First-principles data

Q: What does revPBE+D3 give for sulvanite Cu3VS4 (P-43m) (remark: the highest polar mode's)?
A: The ωTO(Γ) is 439 cm⁻¹.

Q: What does vdW-DF2 give for beta-lead(II) fluoride?
A: The heat of formation is -2.66 eV atom⁻¹.
As measured, it has a formation enthalpy of -675.99 kJ/mol (beta, 298.15 K).

Q: What does revPBE give for brucite magnesium hydroxide?
A: The V/N is 10.4 Å^3/atom.
Measurements on it find a volume of 8.15 Å³/atom (diffraction).

Task: estimate the PBE0 result for scheelite-type PWO.
Answer: C33 94.4 GPa, C44 23.9 GPa and C66 36.7 GPa

Q: What does r2SCAN give for CeSn3 (Pm-3m)?
A: The heat of formation is -0.54 eV atom⁻¹.
Measurements on it find a formation enthalpy of -49.08 kcal/mol (AuCu3 type, 298 K, DTA).

Q: What does HSE06 give for gillespite (BaFeSi4O10) (remark: in its own antiferromagnetic order)?
A: The magnetization M is 0.00 μ_B/atom.

Task: estimate the r2SCAN0 result for tremolite Ca2Mg5Si8O22(OH)2.
Answer: static dielectric constant ε0 6.3
When it is measured, the static permittivity is 7.6 (tremolite).

Task: estimate the SCAN result for tetraberyllium boride (P4/nmm).
Answer: C33 315 GPa, C44 177 GPa and C66 113 GPa

Q: What does PBE0 give for hauerite (manganese disulfide)?
A: The bulk elastic modulus is 67 GPa.
Measurements on MnS2 (Pa-3) find a bulk modulus of 76 GPa (hauerite, static compression).

Task: estimate the vdW-DF2 result for CdI2-type cobalt bromide.
Answer: cell parameter a 3.893 Å and lattice parameter c 6.198 Å
In the lab, it shows a = 3.7, c = 6.13 Å (CdI2 type (C6)).

Task: estimate the HSE06 with spin-orbit coupling result for chalcopyrite cadmium tin phosphide (I-42d) (based on the r²SCAN-rVV10 crystal structure).
Answer: calculated band gap 1.19 eV
Experimentally, it has a band gap of 1.17 eV (chalcopyrite, 298 K, direct).

Task: estimate the PET-OMATPES (a learned potential that was trained on r2SCAN), at its own relaxed structure and not DFT's result for LaOs2 (P63/mmc).
Answer: heat of formation -0.12 eV atom⁻¹

Task: estimate the PBE0 result for CdSiP2 (I-42d).
Answer: V/N 21.2 Å^3/atom

Q: What does AM05 give for wolframite indium tantalate (P2/c)?
A: The bulk elastic modulus is 178 GPa.
Experimentally, InTaO4 (P2/c) has a bulk modulus of 179 GPa (powder, X-ray diffraction under pressure).

Task: estimate the vdW-DF2 result for scheelite-type zirconium germanate.
Answer: cell parameter a 4.992 Å and lattice parameter c 10.912 Å
Measurements on it find a = 4.87, c = 10.57 Å (scheelite type).

Task: estimate the rVV10 result for delafossite LaCuO2 (R-3m).
Answer: V/N 18.6 Å^3/atom
In the lab, it shows a volume of 18.10 Å³/atom (diffraction).

Q: What does vdW-DF3-opt2 give for AlB2-type magnesium diboride (P6/mmm)?
A: The C33 is 266 GPa, the C44 is 72.5 GPa and the C66 is 184 GPa.

Task: estimate the HSE06+D3 result for indium nitride.
Answer: V/N 15.1 Å^3/atom
When it is measured, the volume is 15.39 Å³/atom (diffraction).

Q: What does rev-vdW-DF2 give for cadmium orthosilicate (Fddd)?
A: The V/N is 12.7 Å^3/atom.

Task: estimate the PBE+D3 result for Cr23C6 (Fm-3m).
Answer: V/N 9.9 Å^3/atom
Experimentally, Cr23C6 (Fm-3m) has a volume of 10.41 Å³/atom (diffraction).

Q: What does PBE give for YGa (Cmcm)?
A: The magnetization M is 0.00 μ_B/atom.

Task: estimate the G0W0 and the Bethe-Salpeter equation, for the lowest exciton, which may be dark or indirect result for corundum-type Mg4Ta2O9 (structure from r2SCAN relaxation).
Answer: calculated Eg (optical) 5.83 eV

Task: estimate the rVV10 result for cotunnite-type calcium hydride.
Answer: cell parameter a 5.877 Å, b lattice parameter 3.548 Å and lattice parameter c 6.756 Å
Measurements on it find a = 5.925, b = 3.581, c = 6.776 Å (diffraction, on the paper's own axes).

Task: estimate the LAK result for orthorhombic LaFeO3 (Pnma) (remark: in its own antiferromagnetic order).
Answer: magnetization M 0.00 μ_B/atom
As measured, it has a saturation moment per atom of 0.0088 μB (orthorhombic perovskite, single crystal, in a saturating field, weak ferromagnetic moment of canted antiferromagnet, bulk).

Q: What does r2SCAN give for chalcopyrite CdGeP2 (I-42d)?
A: The high-frequency dielectric constant is 10.7.
Experimentally, CdGeP2 (I-42d) has an electronic permittivity of 9.85 (chalcopyrite).

Task: estimate the revPBE result for Be3Al2Si6O18 (P6/mcc).
Answer: C33 257 GPa, C44 59.3 GPa and C66 80.9 GPa
Experiment gives it a C33 of 283.4 GPa (hexagonal, single crystal, 298 K), a C44 of 65.3 GPa (beryl, single crystal, 298 K) and a C66 of 91 GPa (beryl, single crystal, adiabatic).

Q: What does BEEF-vdW give for fluorite-type praseodymium dihydride?
A: The V/N is 14.4 Å^3/atom.
When it is measured, the volume is 13.99 Å³/atom (diffraction).

Q: What does B3LYP give for bowieite (rhodium(III) sulfide)?
A: The calculated minimum direct band gap is 1.52 eV.
In experiments on Rh2S3 (Pbcn), the band gap is 0.8 eV (300 K, thermal activation).

Task: estimate the r2SCAN0 result for corundum-type Co4Nb2O9.
Answer: cell parameter a 5.154 Å and lattice parameter c 14.013 Å
Experiment gives it a = 5.177, c = 14.168 Å (diffraction).

Task: estimate the HSE06 with spin-orbit coupling result for orthorhombic ZnSb (Pbca) (on the r2SCAN structure).
Answer: calculated minimum direct band gap 0.92 eV

Q: What does rev-vdW-DF2 give for bromellite (beryllium oxide)?
A: The cell parameter a is 2.705 Å and the lattice parameter c is 4.395 Å.
Experimentally, it has a = 2.698, c = 4.379 Å (wurtzite).

Task: estimate the r2SCAN result for szomolnokite (FeSO4·H2O) (C2/c).
Answer: heat of formation -1.35 eV atom⁻¹
As measured, it has a formation enthalpy of -297.3 kcal/mol for FeSO4(H2O) (szomolnokite).